Calculations on Pt3GeS4 (Pmm2) with PBEsol yield a density of states within about 0.2 eV of the Fermi energy of 0.489 states/eV per atom. With vdW-DF2, we obtain for La2Co4InGa3 (P-4m2) (+1% uniaxial strain along [001]) a density of states within about 0.2 eV of the Fermi energy of 0.662 states/eV per atom. With LDA, we obtain for SrO4 (C2/c) (applied [100]–[010] shear of +2.4%) a density of states within about 0.2 eV of the Fermi energy of 0.999 states/eV per atom, a strain energy per atom of 0.495 meV atom⁻¹ and a stress in shear of 0.639 GPa. With r2SCAN, we obtain for CoPd5 (R32) a density of states within about 0.2 eV of the Fermi energy of 1.076 states/eV per atom, a DOS spin polarization near E_F of -62.19 % and a max. atomic spin moment m_s of 2.377 Bohr magnetons. With WC, we obtain for MoIr3 (P63/mmc) (uniaxial strain ∥ [1-100]: +3%, transverse dimensions constant) a density of states within about 0.2 eV of the Fermi energy of 0.638 states/eV per atom. Calculations on CrMoCN (P3m1) (-2% (0001) biaxial strain) with r2SCAN+rVV10 yield a density of states within about 0.2 eV of the Fermi energy of 0.478 states/eV per atom, an average Fermi velocity of 4.311 10⁵ m/s, a strain energy per atom of 17.53 meV atom⁻¹ and an average in-plane stress (σ_xx + σ_yy)/2 (tensile > 0) of -15.51 GPa. Calculations on TiV2Ta3Ge3 (Amm2) (applied [001]–[100] shear of +6.75%) with MS1 yield a density of states within about 0.2 eV of the Fermi energy of 0.576 states/eV per atom, a DOS spin polarization near E_F of 41.58 % and a max. atomic spin moment m_s of 1.247 Bohr magnetons. Calculations on MnFe2Pb3 (Cmmm) with HSE06 yield a density of states within about 0.2 eV of the Fermi energy of 0.345 states/eV per atom, a DOS spin polarization near E_F of -11.97 %, a G_H of 29.73 GPa, a Young's modulus E in the Hill approximation of 75.78 GPa, a max. atomic spin moment m_s of 4.146 Bohr magnetons and a ν (Hill average) of 0.275. Calculations on Ti3MoAl2 (Cmmm) with LDA yield a density of states within about 0.2 eV of the Fermi energy of 0.474 states/eV per atom. Calculations on beta-MoNi4 (uniaxial strain ε = -1.5% along [110]) with LDA yield a density of states within about 0.2 eV of the Fermi energy of 1.030 states/eV per atom. With r2SCAN, we obtain for PtNi4Al5 (P4/m) (-3% (001) biaxial strain) a density of states within about 0.2 eV of the Fermi energy of 0.385 states/eV per atom, a strain energy per atom of 7.987 meV atom⁻¹ and an average in-plane stress (σ_xx + σ_yy)/2 (tensile > 0) of -2.624 GPa. With TM, we obtain for MoPd5 (Cmmm) a density of states within about 0.2 eV of the Fermi energy of 0.876 states/eV per atom. Calculations on RhAgNiAl5 (P3m1) with LDA yield a density of states within about 0.2 eV of the Fermi energy of 0.247 states/eV per atom. With LDA, we obtain for Fe4PtPd2Ni3 (P4mm) a density of states within about 0.2 eV of the Fermi energy of 0.938 states/eV per atom, a DOS spin polarization near E_F of -41.52 % and a max. atomic spin moment m_s of 2.674 Bohr magnetons. Calculations on Ta3WB3 (R3m) (at p = 12 GPa) with PBEsol yield a density of states within about 0.2 eV of the Fermi energy of 0.406 states/eV per atom. Calculations on TiAuB (P-3m1) with PBEsol yield a density of states within about 0.2 eV of the Fermi energy of 0.416 states/eV per atom. Calculations on C40 TiSi2 (P6222) (-1% (10-10) biaxial strain) with PBEsol yield a density of states within about 0.2 eV of the Fermi energy of 0.394 states/eV per atom, a strain energy per atom of 3.848 meV atom⁻¹ and an average in-plane stress (σ_xx + σ_yy)/2 (tensile > 0) of -4.265 GPa. Calculations on L10 CoPt (P4/mmm) ((001) biaxial strain, ε_∥ = +4.5%, ε_⊥ = 0) with rSCAN yield a density of states within about 0.2 eV of the Fermi energy of 0.982 states/eV per atom, an average Fermi velocity of 3.731 10⁵ m/s, a DOS spin polarization near E_F of -70.26 %, a max. atomic spin moment m_s of 2.237 Bohr magnetons, a strain energy per atom of 76.06 meV atom⁻¹ and an average in-plane stress (σ_xx + σ_yy)/2 (tensile > 0) of 17.15 GPa. When CoPt (P4/mmm) is measured, the ordered moment is 1.7 μB (for Co, on a powder). Calculations on HfZrTaSe6 (R3) with TPSS yield a density of states within about 0.2 eV of the Fermi energy of 0.405 states/eV per atom. Calculations on GeBi2Se2Te2 (R-3m) with mBEEF (remark: doubtful: the average over energy may be far from the value at the Fermi level itself, and can even change the other way) yield a density of states within about 0.2 eV of the Fermi energy of 0.397 states/eV per atom. With PBEsol, we obtain for SrRu2Pb2 (I4/mmm) (at the lattice parameters of SrRu2Ge2) a density of states within about 0.2 eV of the Fermi energy of 0.545 states/eV per atom. With OFR2, we obtain for ordered Si2.5Sn1.5C (Cm) a density of states within about 0.2 eV of the Fermi energy of 0.195 states/eV per atom. With LDA, we obtain for SnInO4 (I-4m2) a density of states within about 0.2 eV of the Fermi energy of 1.150 states/eV per atom. Calculations on Ti5ZnSn2 (I4/mmm) with PBEsol yield a density of states within about 0.2 eV of the Fermi energy of 1.036 states/eV per atom.